Simulation summary

LDA run on Si5C3 [P-43m] finished: ΔE_mix vs. Fd-3m Si and Fd-3m C = 157.4 meV per atom
PBE+D3 run on GaAl5P3As3 [P1], selenium substitutional on arsenic (site 2 of 3), 1 in 6 (remark: doubtful: it includes the strain energy of another functional's geometry) finished: ΔE_sub = 0.43 eV
PBE run on In4Sb2AsP [P-42m] finished: atomic volume = 32.1 Å³ per atom
PBE+D3(BJ) run on MoSTe [P-3m1], sheet, 1 layer finished: ⟨dNN⟩ = 2.517 Å, z_max − z_min of the atomic positions = 3.389 Å, cell parameter a = 3.321 Å
r²SCAN+rVV10 run on tungsten disulphide [P63/mmc], two-dimensional structure, 5 layers finished: conduction band minimum below the vacuum level = 4.09 eV; vs experiment: WS2 (R3m): electron affinity = 3.62 eV (film, 1 layer, inverse photoemission with UPS)
r²SCAN run on Sr2Pt2Cd [Immm], (100) surface, 4.5 Å film (remark: doubtful: it includes the strain energy of another functional's geometry) finished: surface energy γ = 0.70 J/m^2
HSE06@PBE run on Ga8SeS7, sheet (remark: doubtful) finished: conduction band minimum below the vacuum level = 3.41 eV
PBE+D3(BJ) run on NiPS3 [C2/m] (remark: not the ground state) finished: E_f = -0.34 eV per atom
LDA run on Zr3Si2 [P4/mbm] finished: electronic density of states near the Fermi level (within about 0.2 eV) = 0.770 states/eV per atom
PBE+D3 run on BiSbSTe2 [R3m], two-dimensional structure, 1 layer (remark: doubtful) finished: conduction band minimum below the vacuum level = 3.98 eV
rSCAN run on scandium tantalate [Cmc21] finished: calculated band-gap energy = 3.73 eV
PBE+D3(BJ) run on BiSb3Te6 [Cm], sheet, 1 layer finished: calculated band-gap energy = 0.80 eV; vs experiment: bulk BiSb3Te6 (alloy, R-3m): band gap = 0.17 eV (FTIR absorption edge)
PBE run on GeBi2Te4 [R3m] finished: calculated minimum direct band gap = 0.356 eV; vs experiment: GeBi2Te4 (trigonal, R-3m): band gap = 0.19 eV
PBEsol run on GeTi3O8 [Immm], neutral O vacancy (site 1 of 3), 36-atom cell finished: average outward breathing displacement of the defect's nearest neighbours = 0.304 Å, maximum change in position of a host atom = 0.324 Å
PBE run on Sc2YInAl2N6 [P1], neutral scandium vacancy (site 2 of 2), 36-atom cell finished: net spin magnetic moment per cell = 3 μ_B, largest on-site spin moment = 0.509 μ_B
PBEsol+D3(BJ) run on zinc-blende AlAs [F-43m], (110) surface, 12.2 Å film (remark: doubtful: it includes the strain energy of another functional's geometry) finished: surface energy γ = 1.09 J/m^2